Q: What does r2SCAN+rVV10 give for the (001) surface of In4SbAs3 [P21/m, #11]?
A: The specific surface energy is 0.45 J m-2.

Task: estimate the r2SCAN+rVV10 result for iron tin selenide (Fe6SnSe14) [P-1, #2] (spin-paired calculation).
Answer: formation enthalpy -0.30 eV atom⁻¹

Task: estimate the r2SCAN result for the (001) surface of Hf8C2O [C2/m].
Answer: specific surface energy 1.81 J m-2

Task: estimate the r2SCAN, against HSE06's band edges result for interstitial H in Ca2SnSe3 [C2/c].
Answer: donor ionisation energy (EC − ED) 1.35 eV, acceptor ionisation energy (EA − EV) 0.71 eV, ionization energy of the deepest defect level, measured from the nearer band edge 0.71 eV and formation energy of H_i⁺ at the VBM 1.28 eV

Task: estimate the HSE06 result for chalcopyrite AgGaS2 [I-42d, #122].
Answer: calculated Eg^dir 2.25 eV and calculated band-gap energy (incl. SOC) 2.24 eV
When it is measured, the band gap is 2.65 eV and the band gap is 2.7 eV (77 K, photoluminescence excitation).

Q: What does r2SCAN+rVV10 give for the (100) surface of Ra2AuI3 [P21/m]?
A: The specific surface energy is 0.29 J m-2.

Task: estimate the r2SCAN result for barium thorium aluminum phosphide (BaThAlP3) [Pnma, #62].
Answer: density 4.99 g/cm3 and crystal binding energy relative to isolated atoms 4.93 eV atom⁻¹

Q: What does HSE06 give for indium gallium aluminum arsenide (In2Ga3AlAs6) [P1, #1]?
A: The calculated Eg^dir is 1.26 eV and the calculated band-gap energy (incl. SOC) is 1.15 eV.

Q: What does r2SCAN+rVV10 give for the (20-1) surface of Y2I2Cl [C2/m]?
A: The specific surface energy is 0.16 J m-2.

Q: What does r2SCANh give for Cu16Zn7GeSi8Te16S16 [P2]?
A: The net magnetization is 0.00 μB per atom.

Task: estimate the r2SCAN result for intermetallic RuZn3 [I4/mmm, #139].
Answer: maximum on-site magnetic moment 0.50 μ_B, magnetisation μ0M 0.10 T, magnitude of the spin polarisation of the Fermi-level density of states 3 % and E(lowest non-FM order) − E(FM) 12 meV per magnetic atom

Q: What does r2SCAN give for the (02-21) surface of LiPb3SiSe4Br3 [P3m1, #156]?
A: The specific surface energy is 0.14 J m-2.

Q: What does r2SCAN give for HfBe4C3 [R-3m]?
A: The net magnetization is 0.00 μB per atom.

Task: estimate the r2SCAN+rVV10 result for the (30-1) surface of cadmium beryllium selenide (Cd2Be3Se5) [C2, #5].
Answer: specific surface energy 0.55 J m-2

Task: estimate the r2SCAN result for beryllium indium oxide (BeIn2O4) [Pnma, #62].
Answer: shear modulus G 63.9 GPa and modulus of elasticity in tension 170 GPa

Task: estimate the r2SCAN result for hexagonal perovskite BaNiO3.
Answer: calculated VBM–CBM gap 1.66 eV